DFT results

C4H8CuN2O4 [P2_1/c, monoclinic], pressurized to 4 GPa by PBEsol+D3(BJ) -> largest single-site spin moment (m_max) 0.557 μ_B
B5PN2Sb2 [Imm2, orthorhombic] by PET-OMAD-S (machine-learned potential) (remark: without LO-TO splitting) -> highest optical phonon frequency at Γ 889 1/cm
La2Pt3Hg3 [Amm2] by r2SCAN -> longest Pt bond length in the first coordination shell 3.140 Å
CsCl-type LaIn [Pm-3m, cubic] by r2SCAN+SOC -> D(E) averaged from about 0.2 eV below to about 0.2 eV above EF 0.462 states/eV per atom, ⟨vF⟩ 4.077 10⁵ m/s
L12 Fe3Ga [Pm-3m, cubic] by r2SCAN -> incompressibility 170 GPa
RbBeP [P6_3/mmc, hexagonal] by optPBE-vdW -> lowest zone-centre optic mode frequency (negative when imaginary) 58.28 1/cm
LaVSe4 [I4_1/a, tetragonal] by revPBE0 -> calculated Eg (direct) 1.922 eV
S [I4/mmm, tetragonal] by vdW-DF3-opt2 -> volume per atom 21.7 Å³/atom; vs measured: S (Fddd): volume 25.78 Å³/atom (diffraction)
Na2ScCrO4 [P2/m, monoclinic] by PBEsol -> magnetic moment per atom 0.38 μ_B/atom
BaMoSe4 [I4_1/a, tetragonal] by PET-MAD-S 1.6 (machine-learned potential) -> Voigt–Reuss–Hill shear modulus 7.01 GPa, polycrystalline Young's modulus (Hill) 19.43 GPa, elastic modulus C11 42.88 GPa, elastic modulus C12 22.11 GPa, elastic modulus C13 21.69 GPa, elastic modulus C33 37.95 GPa
MnTa2Se4 [C2/m, monoclinic] by r2SCAN -> magnetic moment per atom 0.67 μ_B/atom
RbKSnCl6 [I-4] by RS-DDH+SOC -> calculated Eg (direct) 5.570 eV